DFT results

Q: What does DFT-PBEsol give for BaSrTi2O6 (Amm2) (at 8 GPa)?
A: The volume is 11.7 A^3/atom.

Q: What does vdW-DF give for the Hf-Au compound HfAu2 (I4/mmm, No. 139)?
A: The volume is 19.4 A^3/atom.

Q: What does SevenNet-0 (machine-learned potential) give for Ba3TaTi2O9 (P4/mmm)?
A: The volume is 13.6 A^3/atom.

Q: What does DFT-r2SCAN give for Si7Ge3Sn4 (R3m, No. 160) (at 3 GPa)?
A: The volume is 23.5 A^3/atom.

Experiment gives unstrained H2CdO2 (Cm) a volume of 9.85 Å³/atom (diffraction).
Task: estimate the DFT (LDA) result for H2CdO2 (P-3m1, No. 164) (+0.5% biaxial strain in the (0001) plane).
Answer: volume 9.4 A^3/atom

Task: estimate the MACE-MPA-0 (machine-learned potential) result for InAl3Sb4 (Pmm2).
Answer: volume 31.3 A^3/atom

Task: estimate the SevenNet-0+D3(BJ) (machine-learned potential) result for ordered Cs1.5Na1.5OBr (Fmmm, No. 69).
Answer: volume 28.7 A^3/atom

Task: estimate the DFT-PBE result for Ge2Si (Pm, No. 6).
Answer: volume 22.7 A^3/atom

Task: estimate the DFT-PBE result for the sodium lanthanum ruthenium oxide NaLaRu2O6 (I-42m, No. 121) (-0.8% biaxial strain in the (001) plane).
Answer: volume 11.8 A^3/atom

Experiment gives Sn2P2O7 (P-1) a volume of 15.19 Å³/atom (293 K, diffraction).
Q: What does DFT-PBEsol give for alpha-Sn2P2O7 (P21/c)?
A: The volume is 15.1 A^3/atom.

Q: What does MACE-MPA-0 (machine-learned potential) give for MgCd2Zn2O5 (C2/m)?
A: The volume is 11.5 A^3/atom.

When NaMnO2 (C2/m) at ambient pressure is measured, the volume is 10.70 Å³/atom (diffraction).
Task: estimate the DFT-PBE result for NaMnO2 (sodium manganese(III) oxide) (P-1, No. 2) (at 4.5 GPa).
Answer: volume 10.7 A^3/atom

Q: What does MACE-MPA-0+D3(BJ) (machine-learned potential) give for YOI (P4/nmm)?
A: The volume is 23.9 A^3/atom.

Task: estimate the DFT-PBE result for ordered Zr0.5Hf0.5Se2 (P-4m2, No. 115) (at 0.5 GPa).
Answer: volume 24.0 A^3/atom

In experiments on ScN (Fm-3m), the volume is 10.94 Å³/atom (diffraction).
Task: estimate the DFT-PBEsol result for rock-salt scandium(III) nitride.
Answer: volume 11.2 A^3/atom

Q: What does MACE-MPA-0 (machine-learned potential) give for the Fe-Co-Ni compound FeCoNi2 (Pmm2, No. 25) (+1% uniaxial strain along [001])?
A: The volume is 11.3 A^3/atom.

When unstrained MoGe2 (Pnma) is measured, the volume is 15.65 Å³/atom (diffraction).
Q: What does DFT-r2SCAN give for β-molybdenum digermanide (+0.5% biaxial strain in the (001) plane)?
A: The volume is 15.1 A^3/atom.

Task: estimate the DFT-PBEsol result for Hf3Nb4C3N4 (Cm, No. 8) (+0.5% uniaxial strain along [010]).
Answer: volume 11.2 A^3/atom

Q: What does PBE+D3(BJ) give for ordered Mg0.5Cd0.5SnO2 (Pm, No. 6) (at 8 GPa)?
A: The volume is 14.6 A^3/atom.

Task: estimate the DFT-PBE result for ordered LaW0.5Mo0.5N3 (Pmm2, No. 25) (at 2.5 GPa).
Answer: volume 13.3 A^3/atom

Q: What does DFT (LDA) give for NaBaZrNbO6 (F-43m, No. 216)?
A: The volume is 13.3 A^3/atom.

Task: estimate the optB88-vdW result for SrZn2N2 (P2/m) (-0.8% uniaxial strain along [100]).
Answer: volume 15.0 A^3/atom

As measured, LiNbO3 (R3c) has a volume of 10.61 Å³/atom (293 K, diffraction).
Task: estimate the DFT-PBEsol result for rhombohedral lithium metaniobate (R3c, No. 161).
Answer: volume 10.5 A^3/atom

Q: What does DFT-PBEsol give for Pt5PdGe2Si (Amm2) (+1.6% biaxial strain in the (001) plane)?
A: The volume is 15.0 A^3/atom.